Calculated properties

- HfZr2S6, sheet: DFT (PBEsol) ionisation energy 6.34 eV
- In2GaAlAs4 in Cm, monoclinic, (010) surface, 8.3 Å thick film: r2SCAN meta-GGA ionisation energy 5.29 eV
- SnSe2, neutral Sn vacancy defect in a sheet, 36-site supercell: DFT (PBEsol) ionisation energy 5.42 eV
- alpha-GeSe in Pnma, sheet, 4 layers: DFT-LDA ionisation energy 4.78 eV; vs experiment: GeSe (orthorhombic (GeS-type, Pnma)): ionisation energy 5.47 eV (photoemission)
- ottemannite Sn2S3, (010) surface, 7.6 Å thick film: DFT (PBE) ionisation energy 5.58 eV; vs experiment: Sn2S3 (Pnma): ionisation energy 4.66 eV (single crystal, XPS valence band edge and secondary electron cutoff)
- In2AlPAs2 in Cm, monoclinic, (010) surface, 8.3 Å thick film: DFT (PBE) ionisation energy 5.13 eV
- ZnSnPAs in R3m, rhombohedral, (11-20) surface, 4.1 Å thick film: DFT (PBEsol) ionisation energy 5.35 eV
- InP, (110)-oriented slab, slab thickness of about 8 Å: r2SCAN meta-GGA ionisation energy 5.46 eV